First-principles data

Compound	Symmetry	Case	Method	Remark	Result	expt.
half-Heusler PtHfGe	F-43m	-	GW (G0W0@PBE)	-	calculated band gap 1.4 eV	-
trigonal Bi4NiCr3	P-3m1	-	PBEsol	-	formation energy 0.3 eV/atom	-
GaInO3	R32	-1.5% uniaxial strain along [0001]	PBEsol	-	calculated smallest direct gap 1.843 eV	unstrained GaInO3 (β-Ga2O3 type, C2/m): band gap = 3.3 eV (approximate)
rhombohedral NbScC2	R-3m	-0.5% biaxial strain in the (0001) plane	SevenNet-0 (machine-learned potential)	-	volume 12 Å³/atom	-
Te	Pbam	at 4 GPa	r2SCAN	doubtful: differences from other cells or methods may come from unequal k-meshes, smearings or other settings	density of states within about 0.4 eV of the Fermi level 0.540 states/eV per atom; enthalpy relative to the Pm-3m structure 0.59 meV/atom	-
monoclinic Mo4W4Nb3Ta	Cm	+3% uniaxial strain along [100]	PBE	doubtful: the k-mesh, or the interpolation on it, may be too coarse	density of states within about 0.4 eV of the Fermi level 0.581 states/eV per atom	-
Nb3AlC2	P63/mmc	-0.5% uniaxial strain along [0001]	PBEsol	-	mean transverse strain 0.136 %	-
trigonal In2BaSi2O8	P-3	-	SevenNet-l3i5 (machine-learned potential)	-	volume 18 Å³/atom	-
trigonal Zn2Mg2S3Se	P3m1	+0.8% biaxial strain in the (0001) plane	PBEsol	without LO-TO splitting	highest zone-center phonon 372 cm-1	-
Ba2LaRuO6	C2/m	-	mBJ	-	largest spin moment on one atom 2.123 μB	ordered moment = 1.96 μB (for Ru, give or take 0.1, by neutron diffraction)
TiCoSi	P-62m	+1% biaxial strain in the (0001) plane	PBE	without LO-TO splitting	highest zone-center phonon 430 cm-1	-
tetragonal NbGdO4	I4_1/amd	-	r2SCAN	doubtful: it includes the strain energy of another functional's geometry	formation energy -3.2 eV/atom	-
monoclinic GaScO3	C2/m	-	PBE	-	electron effective mass 0.43 m_e	-
Al2Ga3P5	I-4m2	-	GFN1-xTB (tight binding)	-	volume 22 Å³/atom	-
monoclinic ordered WGe0.75Si1.25	Cm	-	PET-MAD-S 1.6 (machine-learned potential)	-	shear modulus (Hill average) 158.4 GPa; Young's modulus (Hill average) 372.6 GPa	-
rhombohedral SnZrPb2O6	R3m	-	SevenNet-0 (machine-learned potential)	without LO-TO splitting	highest zone-center phonon 736 cm-1	-
tetragonal Zr2SrBaO6	P4/mmm	-	r2SCAN+rVV10	-	electron effective mass 0.51 m_e	-
cubic CoVSi	F-43m	-	PBE	-	bulk modulus 193 GPa	-
orthorhombic AlGa2As3	Imm2	-1% biaxial strain in the (001) plane	GFN1-xTB (tight binding)	without LO-TO splitting	highest zone-center phonon 332 cm-1	-
ordered W0.5Mo0.5O3	-	2D sheet, -3% biaxial strain in its plane	LAK	doubtful	electron affinity 7.7 eV	-
tetragonal GeSc2S4	I-4m2	-	PET-OMat-S (machine-learned potential)	-	volume 21 Å³/atom	-
ordered Mo0.25W0.75Se2	-	2D sheet, +1% biaxial strain in its plane	LAK	-	calculated band gap 1.5 eV	-
zinc-blende GaN	F-43m	-	LDA	-	calculated smallest direct gap 1.671 eV	band gap = 3.3 eV (zincblende, low temperature)
MoTe2	-	2D sheet	PW91	-	electron affinity 3.7 eV	-